Computed values

crystal, symmetry, case, method, remark, result, lab value
Hg6SeTe5, "P3m1, trigonal", constrained to the Cd6SeTe5 lattice, r²SCAN0, -, calculated lowest direct bandgap 0.573 eV, -
GaCrCu2O4, "C2/m, monoclinic", -, HSEsol, -, calculated band gap 2.88 eV, "CuGa0.5Cr0.5O2 (alloy, rhombohedral delafossite, R-3m): optical gap 3.13 eV (film, 300 K, UV-Vis transmittance)"
CaCu2Au3, P6/mmm, -, HISS, -, calculated band gap 0.00 eV, -
NiNbGe, "I4/mmm, tetragonal", -, MACE-MPA-0 (machine-learned potential), -, C44 61.10 GPa; isotropic Poisson ratio (VRH) 0.334; polycrystalline longitudinal sound velocity 5.709 km s⁻¹; transverse sound velocity v_t of the polycrystalline aggregate 2.849 km s⁻¹; Θ_D (elastic) 390.8 K, -
RhZrAs, "F-43m, cubic", -, r²SCAN, without LO-TO splitting, highest phonon wavenumber at q = 0 (without LO–TO splitting) 222 cm^-1, -
YLiS2, "P-3m1, trigonal", -, SOGGA, -, C13 9.67 GPa; C33 96.01 GPa; C44 18.27 GPa; isotropic Poisson ratio (VRH) 0.241; polycrystalline longitudinal sound velocity 5.146 km s⁻¹; transverse sound velocity v_t of the polycrystalline aggregate 3.006 km s⁻¹, -
SnPb3S4, "R-3m, rhombohedral", +1.2% (0001) biaxial strain, GGA-PBEsol, -, energy relative to the unstrained structure 1.838 meV atom⁻¹; average of the two in-plane principal stresses (tension taken as positive) 0.967 GPa, -
GaAl2BAs4, Pm, -, r²SCAN, -, cell volume per atom 20.4 Å3/atom, -
SiGeO4, "P1, triclinic", -, r²SCAN, -, highest Γ-point phonon frequency of the simulation cell 1117 cm^-1; mixing energy relative to SiO2 and GeO2 in the C2/c structure 11.73 meV atom⁻¹, -
LaCuS2, P3m1, +0.75% shear strain between [0001] and [1-100], HSE, -, lowest Γ-point phonon frequency excluding acoustic modes (imaginary reported as negative) 43.54 cm^-1, -
RuCo2VTa2, "C2/m, monoclinic", -, GGA-PBEsol, -, E_form -0.30 eV atom⁻¹, -
Ir10NiPt, I4/mmm, -, vdW-DF-cx, -, cell volume per atom 14.0 Å3/atom, -
PtMg2Si2, "P4/mbm, tetragonal", -, HSE, -, "near-Fermi-level density of states (DOS, window half-width ≈ 0.2 eV) 0.216 states/eV per atom", -
rhombohedral NaN3, -, -, LDA, -, E_form -0.32 eV atom⁻¹, formation enthalpy 22 kJ/mol (298 K)
La2NiZnB, P4/mmm, -, HSE, -, calculated band gap 0.00 eV, -
Mo5Nb2V, "I4/mmm, tetragonal", -, PET-OMAD-S (machine-learned potential), -, C44 54.25 GPa; isotropic Poisson ratio (VRH) 0.353; polycrystalline longitudinal sound velocity 5.745 km s⁻¹; transverse sound velocity v_t of the polycrystalline aggregate 2.734 km s⁻¹; Θ_D (elastic) 367.1 K, -